DFT results

Calculations on tetragonal ScGe2TaO8 (space group I-4) with HSE06+BSE yield a binding energy of the lowest direct exciton of 0.721 eV, an energy of the lowest bright exciton of 4.554 eV and a refractive index at 589 nm with excitons of 2.233.
With r2SCAN+D3(BJ)-ATM, we obtain for corundum-type vanadium trioxide (space group R-3c) a density of states within about 0.4 eV of the Fermi level of 0.485 states/eV per atom, a spin polarisation near the Fermi level of 99.04 % and a largest spin moment on one atom of 1.656 μB. As measured, it has an ordered moment of 1.2 μB (for V).
Calculations on orthorhombic Ba2Ta2O7 (space group Imma) ([001], [010] shear strain component = +1.2%) with PET-MAD-S 1.6 (machine-learned potential) yield an energy relative to the unstrained cell of 0.596 meV/atom and a shear stress of 1.101 GPa.
With DFT (PBEsol), we obtain for trigonal Sc2CH2 (space group P-3m1) (-0.5% equibiaxial strain in (0001)) a volume of 10.4 Å³ per atom.
Calculations on monoclinic Ca2Cu4Te3Se (space group Cm) with HSE06 hybrid DFT yield a volume of 23.2 Å³ per atom.
Calculations on rhombohedral Na2TiTeO6 (space group R3) (biaxially strained by -2.4% in the (0001) plane, cell otherwise fixed) with HSE06 hybrid DFT yield a theoretical smallest direct gap of 4.809 eV, an energy relative to the unstrained cell of 15.07 meV/atom and a mean in-plane stress, positive in tension of -8.426 GPa.
Calculations on L11 PtCu with rev-vdW-DF2 yield a density of states within about 0.2 eV of the Fermi level of 0.470 states/eV per atom and a mean Fermi velocity of 6.879 10⁵ m/s.
With SevenNet-l3i5 (machine-learned potential), we obtain for tetragonal NbZr2Zn3 (space group P4/mmm) a volume of 18.0 Å³ per atom.
With vdW-DF-C09, we obtain for Sr2LaFe3O9 (space group P-3m1) a density of states within about 0.4 eV of the Fermi level of 0.328 states/eV per atom, a spin polarisation near the Fermi level of -47.38 % and a largest spin moment on one atom of 2.740 μB. Experiment gives Sr2LaFe3O9 (P-3c1) an ordered moment of 3.28 μB (for Fe, 5 K, neutron powder diffraction).
With DFT (PBEsol), we obtain for LaRh2In3 (space group P6/mmm) a density of states within about 0.4 eV of the Fermi level of 0.727 states/eV per atom and a highest zone-centre vibration of the computed cell of 251.5 cm⁻¹.
With r2SCAN-L, we obtain for tetragonal Hf2ZnNi3Al2 (space group P-4m2) a volume of 14.3 Å³ per atom.
Calculations on tetragonal ordered AlP0.4As0.6 (space group I-4m2) (under an applied pressure of 3 GPa) with r2SCAN+D4 (remark: without LO-TO splitting) yield a highest zone-center phonon of 471 cm⁻¹.